Simulation summary

crystal; space group; case; method; computed band-gap energy [eV]; measured
H16As3PF4; Cm; -; HSE06@PBE; 5.97; -
AgSe; F-43m; -; revPBE+D3(BJ); 0.00; -
LiNiCdIn(110) surface; F-43m; 9.0 Å film; PBE; 0.00; -
potassium iodide (KI); -; slab model of the (001) surface, about 10 Å thick, with Na for the outermost K; PBE+D3(BJ); 3.48; -
double perovskite K2AgSbCl6; -; -; r2SCAN; 1.61; -
CoSe; P63/mmc; (11-20) surface, 5.3 Å film; r2SCAN; 0.00; -
tin monoxide (SnO); Pmn2_1; nanosheet, 1 layer; r2SCAN+rVV10; 2.91; SnO (P4/nmm): optical gap 4.2 eV (nanostructure, 1 layer, electron energy-loss onset)
cubic strontium fluoride(311) surface; Fm-3m; 8.8 Å film; PBEsol; 5.52; -